Q: What does r2SCAN+D3(BJ) give for Sr2SI2 (space group C2/m)?
A: The elastic stiffness constant C33 is 24.75 GPa and the elastic stiffness constant C44 is 6.23 GPa.

Task: estimate the GGA-PBEsol result for ZrGe2O6 (space group P-31m).
Answer: elastic stiffness constant C33 307.8 GPa, elastic stiffness constant C44 143.6 GPa, Hill-averaged Poisson ratio 0.277, vL (polycrystal) 8.073 km/s, transverse acoustic velocity vT in polycrystalline form 4.486 km/s and Debye temperature ΘD from the average sound velocity 679.9 K

Q: What does r²SCAN give for AgAlSiSe4 (space group I-4)?
A: The elastic stiffness constant C33 is 54.56 GPa, the elastic stiffness constant C44 is 29.19 GPa, the Hill-averaged Poisson ratio is 0.277, the vL (polycrystal) is 3.763 km/s, the transverse acoustic velocity vT in polycrystalline form is 2.088 km/s and the Debye temperature ΘD from the average sound velocity is 237.7 K.

Q: What does r²SCAN give for NaLi3B4C4 (space group P-6m2)?
A: The elastic stiffness constant C33 is 215.6 GPa, the elastic stiffness constant C44 is 37.66 GPa, the mixing enthalpy with respect to P-6m2 NaBC and P-6m2 LiBC is 30.66 meV atom⁻¹ and the Hill-averaged Poisson ratio is 0.198.

Q: What does GGA-PBEsol give for ZrMo2N3 (space group P63/mcm)?
A: The elastic stiffness constant C33 is 758.1 GPa, the elastic stiffness constant C44 is 234.8 GPa and the Hill-averaged Poisson ratio is 0.269.

Q: What does GGA-PBEsol give for MgTiZn (space group P4/nmm)?
A: The elastic stiffness constant C33 is 107.9 GPa, the elastic stiffness constant C44 is 60.74 GPa, the Hill-averaged Poisson ratio is 0.237, the vL (polycrystal) is 5.397 km/s, the transverse acoustic velocity vT in polycrystalline form is 3.167 km/s and the Debye temperature ΘD from the average sound velocity is 404.7 K.

Q: What does r²SCAN give for Pd4Pt5 (space group I4/mmm)?
A: The elastic stiffness constant C33 is 288.5 GPa, the elastic stiffness constant C44 is 72.96 GPa, the Hill-averaged Poisson ratio is 0.388, the vL (polycrystal) is 4.251 km/s, the transverse acoustic velocity vT in polycrystalline form is 1.821 km/s and the Debye temperature ΘD from the average sound velocity is 247.9 K.

Q: What does GGA-PBEsol give for W2MoGe2Si4 (space group I4mm)?
A: The elastic stiffness constant C33 is 482.7 GPa, the elastic stiffness constant C44 is 193.6 GPa, the Hill-averaged Poisson ratio is 0.169, the vL (polycrystal) is 6.883 km/s, the transverse acoustic velocity vT in polycrystalline form is 4.344 km/s and the Debye temperature ΘD from the average sound velocity is 592.8 K.

Task: estimate the HSE result for Ni9Si2Sb (space group P4/mmm).
Answer: elastic stiffness constant C33 314.9 GPa, elastic stiffness constant C44 115.1 GPa and Hill-averaged Poisson ratio 0.303

Q: What does GGA-PBEsol give for CsF2 (space group I4/mmm)?
A: The elastic stiffness constant C33 is 129.3 GPa, the elastic stiffness constant C44 is 9.84 GPa, the Hill-averaged Poisson ratio is 0.241, the vL (polycrystal) is 3.034 km/s, the transverse acoustic velocity vT in polycrystalline form is 1.773 km/s and the Debye temperature ΘD from the average sound velocity is 214.1 K.

Q: What does GGA-PBEsol give for CsCrSe2 (space group R-3m)?
A: The elastic stiffness constant C33 is 91.34 GPa, the elastic stiffness constant C44 is 29.82 GPa, the largest atomic spin magnetic moment is 3.003 μB, the Hill-averaged Poisson ratio is 0.254, the vL (polycrystal) is 3.911 km/s and the transverse acoustic velocity vT in polycrystalline form is 2.245 km/s.

Q: What does GGA-PBEsol give for Pd3Ga (space group P63/mmc)?
A: The elastic stiffness constant C33 is 286.9 GPa, the elastic stiffness constant C44 is 3.20 GPa and the Hill-averaged Poisson ratio is 0.463.

Task: estimate the GGA-PBEsol result for Cs2Rb2OAt2 (space group I4/mmm).
Answer: elastic stiffness constant C33 19.75 GPa, elastic stiffness constant C44 1.13 GPa and Hill-averaged Poisson ratio 0.335

Q: What does GGA-PBEsol give for La4Y4Sc (space group I4/mmm)?
A: The elastic stiffness constant C33 is 56.99 GPa, the elastic stiffness constant C44 is 30.65 GPa, the Hill-averaged Poisson ratio is 0.266, the vL (polycrystal) is 3.383 km/s, the transverse acoustic velocity vT in polycrystalline form is 1.911 km/s and the Debye temperature ΘD from the average sound velocity is 199.8 K.

Q: What does r²SCAN give for Al2PAs (space group P4/mmm)?
A: The elastic stiffness constant C33 is 170.9 GPa, the elastic stiffness constant C44 is 41.36 GPa, the Hill-averaged Poisson ratio is 0.296, the vL (polycrystal) is 6.460 km/s, the transverse acoustic velocity vT in polycrystalline form is 3.474 km/s and the Debye temperature ΘD from the average sound velocity is 448.2 K.

Task: estimate the rVV10 result for SnPt3S8 (space group P-3m1).
Answer: elastic stiffness constant C33 32.61 GPa, elastic stiffness constant C44 19.62 GPa, ω_max(Γ) of the simulation cell 317.4 1/cm, mixing enthalpy with respect to P-3m1 SnS2 and P-3m1 PtS2 -13.38 meV atom⁻¹ and Hill-averaged Poisson ratio 0.238

Q: What does GGA-PBEsol give for K2AuBr4 (space group P4/mmm)?
A: The elastic stiffness constant C33 is 20.33 GPa, the elastic stiffness constant C44 is 5.95 GPa, the Hill-averaged Poisson ratio is 0.277, the vL (polycrystal) is 2.261 km/s, the transverse acoustic velocity vT in polycrystalline form is 1.256 km/s and the Debye temperature ΘD from the average sound velocity is 129.6 K.

Task: estimate the GGA-PBEsol result for ScPt2Zn (space group P63/mmc).
Answer: elastic stiffness constant C33 241.4 GPa, elastic stiffness constant C44 38.27 GPa, Hill-averaged Poisson ratio 0.366, vL (polycrystal) 4.248 km/s, transverse acoustic velocity vT in polycrystalline form 1.953 km/s and Debye temperature ΘD from the average sound velocity 256.6 K

Q: What does r²SCAN give for MoPt3 (space group P63/mmc)?
A: The elastic stiffness constant C33 is 467.6 GPa, the elastic stiffness constant C44 is 84.28 GPa, the Hill-averaged Poisson ratio is 0.335, the vL (polycrystal) is 4.796 km/s, the transverse acoustic velocity vT in polycrystalline form is 2.391 km/s and the Debye temperature ΘD from the average sound velocity is 322.1 K.

Task: estimate the r²SCAN result for BaFeCoP2 (space group I-4m2).
Answer: elastic stiffness constant C33 142.2 GPa, elastic stiffness constant C44 56.14 GPa, Hill-averaged Poisson ratio 0.226, vL (polycrystal) 5.680 km/s, transverse acoustic velocity vT in polycrystalline form 3.380 km/s and Debye temperature ΘD from the average sound velocity 428.2 K

Task: estimate the GGA-PBEsol result for Y2Pt4InGa (space group P-3m1).
Answer: elastic stiffness constant C33 195.8 GPa, elastic stiffness constant C44 50.61 GPa and Hill-averaged Poisson ratio 0.367

Q: What does GGA-PBEsol give for Ag2PbMnCl6 (space group R-3)?
A: The elastic stiffness constant C33 is 37.03 GPa, the elastic stiffness constant C44 is 9.10 GPa, the largest atomic spin magnetic moment is 4.417 μB, the Hill-averaged Poisson ratio is 0.381, the vL (polycrystal) is 3.097 km/s and the transverse acoustic velocity vT in polycrystalline form is 1.360 km/s.

Task: estimate the GGA-PBEsol result for WMo2CrN4 (space group P3m1).
Answer: elastic stiffness constant C33 816.3 GPa, elastic stiffness constant C44 227.9 GPa and Hill-averaged Poisson ratio 0.244

Q: What does r²SCAN give for Mn2Fe4Ni (space group R-3m)?
A: The elastic stiffness constant C33 is 611.6 GPa, the elastic stiffness constant C44 is 129.7 GPa, the Hill-averaged Poisson ratio is 0.280, the vL (polycrystal) is 7.421 km/s, the transverse acoustic velocity vT in polycrystalline form is 4.100 km/s and the Debye temperature ΘD from the average sound velocity is 628.6 K.

Task: estimate the GGA-PBEsol result for Ta2TiSiC4 (space group P3m1).
Answer: elastic stiffness constant C33 343.3 GPa, elastic stiffness constant C44 52.36 GPa, Hill-averaged Poisson ratio 0.334, vL (polycrystal) 6.167 km/s, transverse acoustic velocity vT in polycrystalline form 3.078 km/s and Debye temperature ΘD from the average sound velocity 440.1 K

Task: estimate the DFT-LDA result for tetragonal SrMoO4.
Answer: elastic stiffness constant C33 114.2 GPa, elastic stiffness constant C44 36.75 GPa, Hill-averaged Poisson ratio 0.314, vL (polycrystal) 5.175 km/s, transverse acoustic velocity vT in polycrystalline form 2.697 km/s and Debye temperature ΘD from the average sound velocity 374.2 K
When it is measured, the C33 is 104.19 GPa (single crystal), the C44 is 34.9 GPa (tetragonal, single crystal, 298 K), the Poisson's ratio is 0.3, the longitudinal speed of sound is 5.106 km/s (298 K, Hill average from single-crystal elastic constants, ultrasonic pulse), the transverse speed of sound is 2.83 km/s (298 K, Hill average from single-crystal elastic constants, ultrasonic pulse) and the Debye temperature is 373 K (calorimetric, relaxation calorimetry).

Task: estimate the r²SCAN result for Hf3Ru2Ni (space group P4/mmm).
Answer: elastic stiffness constant C33 278.2 GPa, elastic stiffness constant C44 73.70 GPa, Hill-averaged Poisson ratio 0.311, vL (polycrystal) 4.729 km/s, transverse acoustic velocity vT in polycrystalline form 2.475 km/s and Debye temperature ΘD from the average sound velocity 323.6 K

Q: What does GGA-PBEsol give for Pd4Pt4In (space group I4/mmm)?
A: The elastic stiffness constant C33 is 279.8 GPa, the elastic stiffness constant C44 is 99.48 GPa, the ω_max(Γ) of the simulation cell is 199.0 1/cm, the mixing enthalpy with respect to I4/mmm Pt8In and I4/mmm Pd8In is -31.41 meV atom⁻¹, the Hill-averaged Poisson ratio is 0.363 and the vL (polycrystal) is 4.434 km/s.

Q: What does GGA-PBEsol give for Ti2Ni2Zn3 (space group R-3m)?
A: The elastic stiffness constant C33 is 228.3 GPa, the elastic stiffness constant C44 is 26.79 GPa, the Hill-averaged Poisson ratio is 0.360, the vL (polycrystal) is 5.151 km/s, the transverse acoustic velocity vT in polycrystalline form is 2.411 km/s and the Debye temperature ΘD from the average sound velocity is 339.0 K.

Q: What does GGA-PBEsol give for Ta4Ru3Al (space group P4/mmm)?
A: The elastic stiffness constant C33 is 276.2 GPa, the elastic stiffness constant C44 is 70.99 GPa, the Hill-averaged Poisson ratio is 0.352, the vL (polycrystal) is 4.723 km/s, the transverse acoustic velocity vT in polycrystalline form is 2.258 km/s and the Debye temperature ΘD from the average sound velocity is 300.9 K.

Q: What does GGA-PBEsol give for MoPt4 (space group I4/m)?
A: The elastic stiffness constant C33 is 433.0 GPa, the elastic stiffness constant C44 is 162.3 GPa, the Hill-averaged Poisson ratio is 0.313, the vL (polycrystal) is 4.903 km/s, the transverse acoustic velocity vT in polycrystalline form is 2.558 km/s and the Debye temperature ΘD from the average sound velocity is 345.9 K.

Q: What does GGA-PBEsol give for K2LiScCl6 (space group I4/m)?
A: The elastic stiffness constant C33 is 41.07 GPa, the elastic stiffness constant C44 is 12.02 GPa, the Hill-averaged Poisson ratio is 0.299, the vL (polycrystal) is 4.188 km/s, the transverse acoustic velocity vT in polycrystalline form is 2.243 km/s and the Debye temperature ΘD from the average sound velocity is 258.2 K.